Computed values

Within DFT-PBE, a neutral O monovacancy (site 1 of 3) in Ru4Pb4O13 in I-4m2 (42-atom simulation cell, with respect to the elemental phases) (remark: doubtful: it includes the strain energy of another functional's geometry) is found to have a formation energy of 3.5 eV.
Within DFT-HSE06, a free-standing 2D crystal of monoclinic chromium(III) chloride (thickness 1 layer) is found to have a calculated band gap of 4.0 eV. Experimentally, CrCl3 (C2/m) has a band gap of 2.68 eV (film, 1 layer, 4.3 K, scanning tunnelling spectroscopy).
NbMoAs4 in C2/m was studied in DFT-PBE, where its volume equals 17 Å³ per atom.
Within PET-OMat-S+D3(BJ) (machine-learned potential), Hf2N2ClBr in R3m is found to have an elastic constant C44 of 0.85 GPa and a Poisson's ratio (Hill average) of 0.355.